DFT results

We ran r²SCAN on CdLi$_2$SiO$_4$ [#62] and found that its formation energy is -2.39 eV per atom.
When strontium zinc oxide (SrZnO$_2$) [#62] is calculated with py-sc-fermi, on r2SCAN's energies with HSE06's band edges, the Fermi level at 300 K, above the valence-band top is 0.80 eV, the log10 of the free holes per cm³ at 300 K is 7.2 and the log10 of the dissolved acceptor atoms per cm³ is 18.3.
We ran r2SCAN+U+rVV10 on a (111)-oriented V$_2$In$_2$O$_7$ surface [#227] (remark: may be polar) and found that its surface energy is 1.10 J/m².
When interstitial Ne in Nb2Be3Si [Fmmm] is calculated with r²SCAN, the binding energy of one added Ne atom is -6.54 eV, the volume that one added Ne atom takes up is 14.9 Å³ and the change of the cell's net moment with one Ne atom added is 0.00 μB.
We ran r²SCAN on a (010)-oriented MoBa$_2$N$_3$ surface [#64] and found that its adsorption energy of whole CH4 in r2SCAN is -0.16 eV.
We ran r2SCAN+rVV10 on W(N3)6 [P-3] and found that its bulk modulus is 12 GPa.
When barium indate (Ba$_2$In$_2$O$_5$) [#14] is calculated with HSE06, the calculated band gap is 3.40 eV. Measurements on Ba2In2O5 (Ima2) find an optical gap of 2.94 eV (at an unstated temperature, by diffuse reflectance spectroscopy, on a polycrystal).
We ran r²SCAN on a (001)-oriented Al$_3$ZnCu$_6$ surface [#11] and found that its work function is 4.57 eV.
When P incorporated on the Se sublattice in C$_2$N$_2$Se [#64] is calculated with the study of a defect (r2SCAN+rVV10, against HSE06's band edges), the defect's formation energy in mid-gap, under the growth that favours it is 1.51 eV.
We ran r²SCAN on the (11-23) surface of WMo7 [R-3m] and found that its surface energy is 3.41 J/m².
We ran r²SCAN on a (301)-oriented AlLi$_2$BO$_4$ surface [#82] and found that its surface energy is 1.35 J/m².
We ran r2SCAN+rVV10 on strontium selenogallate (SrGa$_2$Se$_4$) [#66] and found that its bulk modulus is 36 GPa.